wurtzite-stannite Cu₂MgSiS₄, biaxially strained by +0.5% in the (001) plane | DFT-HSE06 | calculated band gap Eg 3.07 eV; vs expt.: unstrained Cu2MgSiS4 (Pmn21): band gap = 3.2 eV (powder, UV/Vis/NIR diffuse reflectance)
ZnCa (Pnma) | AM05 | calculated band gap Eg 0.00 eV
AlCsS₂ (C2/c) | DFT-HSE06 | calculated band gap Eg 4.50 eV
PdAu3Sn6 (P3m1), -2.4% biaxial strain in the (0001) plane, other dimensions held | r2SCAN+rVV10 | calculated band gap Eg 0.00 eV
AgCuPt₂Mn₄ (C222), biaxially strained by +3% in the (001) plane | DFT-PBEsol | calculated band gap Eg 0.00 eV
TaVSiC₃ (P3m1), uniaxial strain ∥ [1-100]: -0.5% | DFT-PBEsol | calculated band gap Eg 0.00 eV
C10H24N2NiO6 (C2), at 1 GPa | TASK | calculated band gap Eg 3.14 eV
CrTlO₂Cl₂ (Pmm2), ferromagnetic (001) planes stacked antiferromagnetically | PBE0 | calculated band gap Eg 3.35 eV